In the lab, MnSO4 (Cmcm) shows an ordered moment of 4.8 μB (for Mn, 4.2 K, neutron powder diffraction). PBE+D3 gives α-manganese sulphate (remark: D3 may have made this false) a local spin moment on Mn of 4.11 μB.
In experiments on MnGa4 (Im-3m), the ordered moment is 0.8 μB (cubic PtHg4 type, for Mn, 1.5 K, neutron powder diffraction). HSEsol gives MnGa4 (Im-3m) a local spin moment on Mn of 2.63 μB.
Experimentally, MnGeO3 (Pbca) has an ordered moment of 4.04 μB (orthopyroxene (enstatite type), for Mn, 4.2 K, second Mn sublattice, neutron diffraction). r2SCAN+rVV10 gives orthopyroxene manganese metagermanate a local spin moment on Mn of 4.13 μB.
Measurements on Mn2VGa (Fm-3m) find an ordered moment of -1.28 μB (for Mn, 295 K, neutron diffraction at room temperature) and an ordered moment of 0.71 μB (for V, 295 K, neutron diffraction at room temperature). HSEsol predicts that L21 Mn2VGa has a local spin moment on Mn of 3.86 μB and a local spin moment on V of 2.35 μB.
revPBE predicts that wolframite-type manganese molybdate has a local spin moment on Mn of 3.90 μB.
vdW-DF-cx gives ScMn2 Laves phase a local spin moment on Mn of 1.03 μB.
In experiments on BaMn2P2 (I4/mmm), the ordered moment is 4.2 μB (for Mn, give or take 0.1, at a low temperature). HSE06+D3 predicts that BaMn2P2 (No. 139) has a local spin moment on Mn of 4.02 μB.
revPBE predicts that thortveitite-type manganous pyrophosphate has a local spin moment on Mn of 4.18 μB.
Experimentally, SrMn2As2 (P-3m1) has an ordered moment of 3.6 μB (for Mn, give or take 0.2, at 5 K, by neutron diffraction, on a single crystal). HSE06 gives SrMn2As2 (No. 164) a local spin moment on Mn of 4.33 μB.
PBE+U predicts that Cs2KMnF6 (No. 225) has a local spin moment on Mn of 3.33 μB.
r2SCAN0 gives Heusler Ru2MnGa (No. 225) a local spin moment on Mn of 3.82 μB.
LAK predicts that Heusler Ru2MnSi (No. 225) has a local spin moment on Mn of 3.50 μB.